antifluorite Li<sub>2</sub>O / DFT (PBEsol) / volume per atom: 8.0 Å3/atom [experiment: volume 8.19 Å³/atom (diffraction)]
wolframite InTaO<sub>4</sub> [P2/c] / r2SCANh / volume per atom: 12.0 Å3/atom [experiment: volume 11.98 Å³/atom (diffraction)]
SrB6 [Pm-3m] / r2SCAN0 / volume per atom: 10.4 Å3/atom
Sr<sub>2</sub>InNbO<sub>6</sub> [P2<sub>1</sub>/c] / DFT (PBE) / volume per atom: 13.8 Å3/atom [experiment: volume 13.36 Å³/atom (diffraction)]
Ba<sub>2</sub>In<sub>2</sub>Se<sub>5</sub> [Pbca] / MS2 / volume per atom: 31.2 Å3/atom [experiment: volume 30.57 Å³/atom (diffraction)]
AlB2-type CrB<sub>2</sub> [P6/mmm] / vdW-DF-cx / volume per atom: 7.6 Å3/atom [experiment: volume 7.82 Å³/atom (diffraction)]
AlB2-type MnB<sub>2</sub> / r2SCAN+D3 / volume per atom: 7.8 Å3/atom [experiment: volume 7.92 Å³/atom (diffraction)]
C15 LaAl<sub>2</sub> / vdW-DF-cx / volume per atom: 21.9 Å3/atom